crystal, space group, case, functional, remark, result, measured
V2AlO, P63/mmc, -, DFT (PBEsol), -, electronic density of states near the Fermi level (within about 0.2 eV) 0.765 states/eV per atom; Hill-averaged shear modulus GH 111.8 GPa; isotropic Young's modulus in the Voigt–Reuss–Hill (VRH) scheme 283.3 GPa; C11 313.7 GPa; C12 158.3 GPa; C13 120.6 GPa, -
ZnTi, "P4/nmm, #129", -, DFT-LDA, -, electronic density of states near the Fermi level (within about 0.2 eV) 0.748 states/eV per atom; average electron speed at the Fermi level 3.063 10⁵ m/s, -
Mg3Ca, P63/mmc, -, SCAN+rVV10, -, electronic density of states near the Fermi level (within about 0.2 eV) 0.572 states/eV per atom, -
Bi2Se5, "C2/m, #12", -, r2SCAN+D3(BJ), -, electronic density of states near the Fermi level (within about 0.2 eV) 0.068 states/eV per atom, -
L12 Ni3Fe, -, -3% axial strain in the [110] direction, PBEsol+SOC, -, electronic density of states near the Fermi level (within about 0.2 eV) 0.788 states/eV per atom; largest local magnetic moment (spin contribution) 2.838 μB; max. abs. orbital moment on a single atom 0.055 μB, "unstrained Ni3Fe (Pm-3m): ordered moment 2.75 μB (for Fe, neutron diffraction)"
TaNbCo3Ag, R3m, on the lattice of TaNbCo3Cu, DFT (PBEsol), -, electronic density of states near the Fermi level (within about 0.2 eV) 1.055 states/eV per atom, -
Nb4CN3, "P2/m, #10", -, BEEF-vdW, -, electronic density of states near the Fermi level (within about 0.2 eV) 0.350 states/eV per atom, -
β-W-type Nb3In, -, -1% biaxial strain parallel to (110), DFT-LDA, -, electronic density of states near the Fermi level (within about 0.2 eV) 1.437 states/eV per atom; mean in-plane stress σ∥ (positive = tensile) -0.872 GPa, -
B2 RuAl, -, -1.2% axial strain in the [001] direction, DFT (r2SCAN), -, electronic density of states near the Fermi level (within about 0.2 eV) 0.753 states/eV per atom; average electron speed at the Fermi level 5.836 10⁵ m/s; orientationally averaged unscreened plasma frequency 8.088 eV; unscreened plasma energy in the basal plane 8.071 eV; unscreened plasma frequency along c 8.121 eV; ρ × λ (directional average) 5.486 10⁻¹⁶ Ω m², -
Cu2HgO3, "R-3m, #166", -, r2SCAN+D3(BJ)-ATM, -, electronic density of states near the Fermi level (within about 0.2 eV) 0.661 states/eV per atom, -
Ta3WAs4, "C2, #5", -, DFT (PBEsol), -, electronic density of states near the Fermi level (within about 0.2 eV) 0.419 states/eV per atom, -
YNi3Zn2, Cmmm, -, LAK, -, electronic density of states near the Fermi level (within about 0.2 eV) 0.649 states/eV per atom, -
fcc Ir, Fm-3m, -2.25% uniaxial strain along [111], DFT (r2SCAN), -, electronic density of states near the Fermi level (within about 0.2 eV) 0.876 states/eV per atom; average electron speed at the Fermi level 8.160 10⁵ m/s; orientationally averaged unscreened plasma frequency 10.88 eV; unscreened plasma energy in the basal plane 10.88 eV; unscreened plasma frequency along c 10.89 eV; ρ × λ (directional average) 3.717 10⁻¹⁶ Ω m², "Ir (Fm-3m): product of resistivity and mean free path 3.8 10⁻¹⁶ Ω m² (film, 295 K, by Fuchs' model, Fuchs-Sondheimer fit of resistivity against thickness)"
WNi2Al, "P63/mmc, #194", -, hybrid DFT (HSE06), -, electronic density of states near the Fermi level (within about 0.2 eV) 0.412 states/eV per atom, -
Lu2RhNi, "P4/mmm, #123", -, DFT (PBEsol), doubtful, electronic density of states near the Fermi level (within about 0.2 eV) 0.475 states/eV per atom, -
Sc3Pd2Ni, P4/mmm, -, DFT-LDA, -, electronic density of states near the Fermi level (within about 0.2 eV) 0.627 states/eV per atom, -
MgLaCoAl2, P4/mmm, -, hybrid DFT (HSE06), -, electronic density of states near the Fermi level (within about 0.2 eV) 0.237 states/eV per atom, -
CaAu2Si2, "I4/mmm, #139", cell parameters taken from CaAu2Ge2, OFR2, -, electronic density of states near the Fermi level (within about 0.2 eV) 0.298 states/eV per atom, -
Ti2Mo2CN, "Imm2, #44", -, DFT (r2SCAN), -, electronic density of states near the Fermi level (within about 0.2 eV) 0.700 states/eV per atom; orientationally averaged unscreened plasma frequency 4.139 eV; ρ × λ (directional average) 10.18 10⁻¹⁶ Ω m², -
Ag2Cu, P63/mmc, on the lattice of Pt2Cu, AM05, -, electronic density of states near the Fermi level (within about 0.2 eV) 0.260 states/eV per atom, -
BaAlGaSn2, I-4m2, on the lattice of BaMgGaSn2, optB88-vdW, -, electronic density of states near the Fermi level (within about 0.2 eV) 0.373 states/eV per atom, -
Ti2PdCoZn2In2, "P-4m2, #115", -, DFT (r2SCAN), -, electronic density of states near the Fermi level (within about 0.2 eV) 0.339 states/eV per atom, -
Sc3Ni2Zn, "P4/mmm, #123", -, PBEsol+SOC, doubtful, electronic density of states near the Fermi level (within about 0.2 eV) 0.715 states/eV per atom, -
HfMoS3Te, "P3m1, #156", under 4 GPa pressure, r2SCAN+D3(BJ), -, electronic density of states near the Fermi level (within about 0.2 eV) 0.597 states/eV per atom, -